Computed values

| compound | symmetry | system | functional | average volume per atom [A^3/atom] | lab value |
|---|---|---|---|---|---|
| In2PAs | F-43m | - | GGA-PBEsol | 26.8 | - |
| Si₃Ge₂Sn | P3m1 | under uniaxial strain of +1.5% in the [11̄00] direction | DFT-LDA | 22.5 | - |
| Ru₃Mo₂ | P3̄m1 | 10 GPa | r2SCAN meta-GGA | 14.0 | - |
| L12 AuNi₃ | - | - | DFT-LDA | 11.8 | - |
| CuTlSn2P4 | I-4 | - | PET-MAD-S 1.6 (machine-learned potential) | 23.8 | - |
| BaW6O18 | P6mm | -1.5% biaxial strain in the (0001) plane | GGA-PBEsol | 14.1 | - |
| wurtzite indium antimonide | - | ε_biax = -1.6% in the (0001) plane | GGA-PBE | 35.7 | unstrained InSb (F-43m): volume = 34.12 Å³/atom (diffraction) |
| ordered Zr₀.₂₅Ti₀.₇₅O₂ | C222 | - | GFN1-xTB (tight binding) | 10.8 | - |